| Formula | Symmetry | System | Method | Average volume per atom [Å3/atom] | observed |
|---|---|---|---|---|---|
| CdHfF6 | R-3 | at 6 GPa | mBEEF | 13 | - |
| h-BN | P63/mmc | - | r2SCAN+rVV10 | 9 | volume = 9.04 Å³/atom (diffraction) |